{"compound": "K2Ag2ZrTe4 (potassium silver zirconium telluride)", "space_group": "C2, No. 5", "system": "neutral V_Ag (site 2 of 2), 36-atom supercell", "method": "r2SCAN", "calculated largest eigenvalue gap in the neighborhood of the Fermi level [eV]": 1.666, "calculated HOMO-LUMO gap [eV]": 0.000}
{"compound": "BGaPSb", "space_group": "P3m1, No. 156", "system": "neutral Ga_i, 36-atom supercell", "method": "HSE06", "calculated largest eigenvalue gap in the neighborhood of the Fermi level [eV]": 1.026, "calculated HOMO-LUMO gap [eV]": 0.000}
{"compound": "YbAl3B4O12", "space_group": "R32", "method": "PBEsol", "remark": "4f levels left out", "calculated largest eigenvalue gap in the neighborhood of the Fermi level [eV]": 5.656, "calculated HOMO-LUMO gap [eV]": 5.656}
{"compound": "V4HfTiO10 (vanadium hafnium titanium oxide)", "space_group": "Amm2, No. 38", "system": "S_O (next to 1 Hf and 2 V), 1 out of 30", "method": "HSE06", "calculated largest eigenvalue gap in the neighborhood of the Fermi level [eV]": 2.188, "calculated HOMO-LUMO gap [eV]": 2.188, "total spin magnetic moment of the cell [Bohr magnetons]": 24, "highest spin magnetic moment among all atomic sites [Bohr magnetons]": 1.649}
{"compound": "delafossite copper aluminum dioxide", "space_group": "R-3m, No. 166", "system": "Bi_Cu, 1 out of 13", "method": "TM", "remark": "doubtful", "calculated largest eigenvalue gap in the neighborhood of the Fermi level [eV]": 0.715}
{"compound": "SrCuBiS3", "space_group": "Cmcm", "system": "neutral S vacancy (6-fold site), 36-atom cell", "method": "HSE06", "calculated largest eigenvalue gap in the neighborhood of the Fermi level [eV]": 1.160, "calculated HOMO-LUMO gap [eV]": 1.160}
{"compound": "In2MgPo4", "space_group": "I-4, No. 82", "method": "AM05", "calculated largest eigenvalue gap in the neighborhood of the Fermi level [eV]": 0.387, "calculated HOMO-LUMO gap [eV]": 0.387}
{"compound": "SnSb2Te4", "space_group": "R-3m", "system": "Na substituting for Sb, 1 in 8", "method": "HSE06", "calculated largest eigenvalue gap in the neighborhood of the Fermi level [eV]": 0.594, "calculated HOMO-LUMO gap [eV]": 0.000}
{"compound": "In2SnMoO8", "space_group": "Cmmm", "system": "neutral Mo-on-In antisite, 24-atom cell", "method": "DSH", "remark": "doubtful", "calculated largest eigenvalue gap in the neighborhood of the Fermi level [eV]": 2.198}
{"compound": "RbKTl2Cl4", "space_group": "P2/m", "system": "neutral Cl interstitial, 32-atom cell", "method": "HSE06", "calculated largest eigenvalue gap in the neighborhood of the Fermi level [eV]": 2.998, "calculated HOMO-LUMO gap [eV]": 1.577, "total spin magnetic moment of the cell [Bohr magnetons]": 1, "highest spin magnetic moment among all atomic sites [Bohr magnetons]": 0.490}
{"compound": "digallium pentatelluride", "space_group": "I4/m, No. 87", "method": "TM", "calculated largest eigenvalue gap in the neighborhood of the Fermi level [eV]": 1.180, "calculated HOMO-LUMO gap [eV]": 1.180, "measured": "Ga2Te5 (I4/m): smallest direct gap = 1.36 eV (film, optical absorption corrected for scattering)"}
{"compound": "scheelite lutetium vanadate", "system": "Ta_Lu, 1 out of 4", "method": "r2SCAN", "calculated largest eigenvalue gap in the neighborhood of the Fermi level [eV]": 2.006, "calculated HOMO-LUMO gap [eV]": 0.333, "measured": "undoped LuVO4 (I41/amd): band gap = 3.8 eV (single crystal)"}
{"compound": "BrIn8S11", "system": "freestanding sheet", "method": "HSE06", "calculated largest eigenvalue gap in the neighborhood of the Fermi level [eV]": 2.623, "calculated HOMO-LUMO gap [eV]": 0.000}
{"compound": "Pb2STe", "space_group": "P-1, No. 2", "system": "neutral V_Pb (next to 3 S and 3 Te), 32-atom supercell", "method": "HSE06", "calculated largest eigenvalue gap in the neighborhood of the Fermi level [eV]": 1.200, "calculated HOMO-LUMO gap [eV]": 0.000}
{"compound": "sillimanite (Al2O5Si)", "system": "Ge_Al (6-fold site), 1 out of 8", "method": "HSE06", "remark": "doubtful: a missing or small moment may come from starting with too little spin, or none", "calculated largest eigenvalue gap in the neighborhood of the Fermi level [eV]": 4.246, "calculated HOMO-LUMO gap [eV]": 0.000, "total spin magnetic moment of the cell [Bohr magnetons]": 0.000, "highest spin magnetic moment among all atomic sites [Bohr magnetons]": 0.000, "measured": "undoped Al2O5Si (Pnma): band gap = 9.1 eV (single crystal, XPS valence edge plus core-level electron energy loss onset)"}
{"compound": "FeSO4F", "space_group": "C2/c", "system": "N substituting for O (site 1 of 2), 1 in 16", "method": "PBEsol", "remark": "not the ground state", "calculated largest eigenvalue gap in the neighborhood of the Fermi level [eV]": 0.305, "calculated HOMO-LUMO gap [eV]": 0.305}